Within DFT (LDA), VInP2Br2 (space group #187) (-3% uniaxial strain along [1-100]) is found to have a volume of 21.6 Å³ per atom.
Within DFT-PBE, SnMn2S4 (space group #65) (+2.4% biaxial strain in the (001) plane) (remark: doubtful: so small a gap may close between the k-points) is found to have a calculated band gap of 0.04 eV.
Within PBE+D4, InAuBa2Cl8 (space group #99) (at 0.5 GPa) is found to have a calculated band gap of 0.00 eV.
Within vdW-DF-C09, GeSiCSn (space group #156) is found to have a calculated band gap of 0.00 eV.
Within DFT (r2SCAN), YScInN3 (space group C2/m) (at 8 GPa) is found to have a mean electron effective mass of 0.43 electron masses.
defect chalcopyrite cadmium aluminum sulfide (-1% biaxial strain in the (110) plane) was studied in PET-MAD-S 1.6+D3(BJ) (machine-learned potential), where its volume equals 22.0 Å³ per atom. Experimentally, unstrained CdAl2S4 (I-4) has a volume of 22.82 Å³/atom (diffraction).
Within DFT-PBEsol, Li2SbNbO6 (space group #148) (+1.5% uniaxial strain along [0001], other dimensions held) is found to have a mean distance to the nearest neighbour of 1.984 Å, a shortest distance from Li to its first shell of neighbours of 1.985 Å and a longest distance from Li to its first shell of neighbours of 1.985 Å.
Within DFT-PBEsol, TiHf4C2N3 (space group #160) (+1.5% uniaxial strain along [0001]) is found to have a density of states within about 0.2 eV of the Fermi level of 0.257 states/eV per atom, an energy relative to the unstrained cell of 3.485 meV/atom and a uniaxial stress, positive in tension of 6.432 GPa.
ordered TiCl1.5Br1.5 (space group #6) was studied in DFT (LDA), where its volume equals 23.6 Å³ per atom.
Within DFT-PBE, Co2IrMn2Ta (space group #51) is found to have a net magnetic moment of 0.00 μB per atom.
NiPtCoFe (space group #47) was studied in DFT-PBE, where its longest distance from Co to its first shell of neighbours equals 2.615 Å.
emplectite BiCuS2 was studied in hybrid DFT (HSE06), where its calculated band gap equals 1.29 eV. As measured, it has a band gap of 1.65 eV.
Within DFT-PBEsol, ordered W0.5Mo0.5N (space group #164) (-0.5% uniaxial strain along [0001]) is found to have a mean transverse strain of 0.146 %.
Within DFT-PBEsol, CuGa5Se8 (space group P-42m) (-3.6% uniaxial strain along [110]) is found to have a mean transverse strain of 0.826 %.
Pb3C2Ge (space group #156) was studied in DFT-PBEsol, where its formation energy equals 1.13 eV per atom.
Within DFT-PBE, Pb2B2O5 (space group P-1) is found to have a formation energy of -1.90 eV per atom.
copper cobalt tin selenide (Cu2CoSnSe4) (space group #5) was studied in TPSS, where its largest spin moment on one atom equals 2.162 μB.
FeMnMg2O6 (space group #123) was studied in DFT-PBEsol, where its density of states within about 0.2 eV of the Fermi level equals 0.337 states/eV per atom, its spin polarisation near the Fermi level equals 0.83 % and its largest spin moment on one atom equals 2.605 μB.
Within DFT-PBEsol, NaSnN (space group P63mc) (-2% uniaxial strain along [0001]) is found to have a volume of 17.0 Å³ per atom. As measured, unstrained NaSnN (P63mc) has a volume of 17.44 Å³/atom (220 K, diffraction).
ordered Si0.25Ge0.75 (space group #187) (+2% uniaxial strain along [1-100]) was studied in Tersoff (force field), where its volume equals 22.2 Å³ per atom.
GaTlSeTe (space group #8) was studied in DFT-PBEsol, where its formation energy equals -0.28 eV per atom.
Rh20Fe3B6 (space group #225) was studied in DFT-PBE, where its formation energy equals -0.18 eV per atom.
Within DFT (LDA), CoNi (space group P4/mmm) (-0.75% biaxial strain in the (001) plane) is found to have a density of states within about 0.2 eV of the Fermi level of 1.214 states/eV per atom, a spin polarisation near the Fermi level of -68.78 % and a largest spin moment on one atom of 1.590 μB. Experimentally, unstrained CoNi (alloy, Fm-3m) has an ordered moment of 1.8 μB (for Co, neutron diffuse scattering).
Within HSE06@PBE, ordered Ge2.5Si0.5N4 (space group #216) is found to have a calculated band gap of 3.19 eV.